Computed values

zirconium vanadium selenide (Zr2VSe6), neutral vanadium-on-Zr antisite in a sheet, 36-atom simulation cell / r²SCAN / height between the outermost atoms: 3.120 Å / mean outward shift of the defect site's first shell of neighbours: -0.129 Å / largest shift of a host atom: 0.141 Å
zirconium titanium chromium nitride (Zr2Ti2CrN5) [#139], neutral Zr vacancy defect, 50-atom simulation cell / r²SCAN+rVV10 / density of states within about 0.4 eV of the Fermi level: 0.316 states/eV per atom / spin polarisation near the Fermi level: 4.85 % / net spin moment of the cell: 14.7 μB / largest spin moment on one atom: 2.689 μB
Ta4C2N(11-20) slab [#166], film thickness 7.8 Å / BEEF-vdW / work function: 4.0 eV
CoPt2Ni intermetallic [#166], (11-20)-oriented surface, film thickness 4.0 Å / HISS / work function: 4.6 eV
BaPbFeNbO6 [#216] / HSE06 / volume: 13 Å³/atom
ordered Mg0.5Cd0.5S0.75Se0.25 [#123] / AM05 / formation energy: -0.9 eV/atom
Cu5Si2S7 [#1], Ni-on-Cu substitution (site 3 of 3), substitution level 1/10 / r²SCAN / density of states within about 0.4 eV of the Fermi level: 0.383 states/eV per atom / spin polarisation near the Fermi level: -8.27 % / net spin moment of the cell: 2.162 μB / largest spin moment on one atom: 1.254 μB
molybdenum ditelluride (MoTe2) [#187] / HSE06 / calculated smallest direct gap: 1.371 eV / hole mass (harmonic mean over directions): 1.546 m_e [expt.: MoTe2 (P63/mmc): smallest direct gap 1.06 eV (spectroscopic ellipsometry)]
Zr6C2N(0 0 1) slab [#136], film thickness 10.0 Å / HSE06 / calculated band gap: 0.0 eV
CaAgAsO4 [Cmcm], Mo substituting for As, 1 in 4 / r²SCAN (remark: doubtful: the moment doesn't fit the electron count, so bands are partly filled on this k-mesh) / calculated widest gap near the Fermi level: 1.661 eV / calculated gap between filled and empty levels: 0.000 eV
hashemite (barium chromate), (1 0 0)-oriented surface, film thickness 9.0 Å / HSE06 / ionization potential: 6.7 eV
gray arsenic [#166], sheet, N = 2 layers / HSE06+D3(BJ) / calculated band gap: 1.5 eV [expt.: bulk As (amorphous): band gap 1.18 eV (300 K)]